CHGNet 0.3.0 (machine-learned potential) gives AuCu3-type YSn3 (space group Pm-3m) (-3.6% uniaxial strain along [111]) (remark: without LO-TO splitting) a highest Γ-point phonon frequency of 63 cm⁻¹.
Experimentally, NiSi (Pnma) has a highest zone-centre phonon of 398 cm⁻¹ (film, Raman scattering at room temperature). DFT (PBE) predicts that MnP-type nickel monosilicide ((001) biaxial strain, ε_∥ = +3%, ε_⊥ = 0) (remark: without LO-TO splitting) has a highest Γ-point phonon frequency of 360 cm⁻¹.
As measured, unstrained InSe (gamma (layered), R3m) has a highest zone-centre phonon of 227 cm⁻¹ (Raman). optB88-vdW predicts that rhombohedral indium monoselenide (+2% [0001] uniaxial strain) (remark: without LO-TO splitting) has a highest Γ-point phonon frequency of 216 cm⁻¹.
DFT (PBE) gives Cu2TeSe (space group P-6m2, No. 187) ((0001) plane strained biaxially by -1%) (remark: without LO-TO splitting) a highest Γ-point phonon frequency of 164 cm⁻¹.
DFT (PBEsol) predicts that an atomically thin sheet of HfSeO (+0.5% equibiaxial in-plane strain) (remark: without LO-TO splitting) has a highest Γ-point phonon frequency of 450 cm⁻¹.
EAM (force field) predicts that Ti3Ni2Al4 (space group C222, No. 21) (remark: doubtful: it relaxed to a cell whose proportions differ from the given one's by over 8%; without LO-TO splitting) has a highest Γ-point phonon frequency of 297 cm⁻¹.
MACE-MPA-0 (machine-learned potential) gives Ru2GeSi (space group Pmn21, No. 31) (remark: without LO-TO splitting) a highest Γ-point phonon frequency of 357 cm⁻¹.
As measured, ZnSe (zincblende, F-43m) has a highest zone-centre phonon of 207 cm⁻¹ (Raman scattering). DFT (PBEsol) gives wurtzite zinc(II) selenide (space group P63mc, No. 186) (remark: without LO-TO splitting) a highest Γ-point phonon frequency of 214 cm⁻¹.
PET-OMat-S (machine-learned potential) gives RuCo3Si8 (space group C2/m, No. 12) (remark: without LO-TO splitting) a highest Γ-point phonon frequency of 355 cm⁻¹.
DFT (PBEsol) gives an atomically thin sheet of molybdenum ditelluride (+1% equibiaxial in-plane strain) (remark: without LO-TO splitting) a highest Γ-point phonon frequency of 295 cm⁻¹.
r2SCAN meta-GGA predicts that Si2GeSn (space group Pm, No. 6) (remark: without LO-TO splitting) has a highest Γ-point phonon frequency of 459 cm⁻¹.
MACE-MPA-0 (machine-learned potential) gives K2AuNbO4 (space group P-6m2, No. 187) (remark: without LO-TO splitting) a highest Γ-point phonon frequency of 801 cm⁻¹.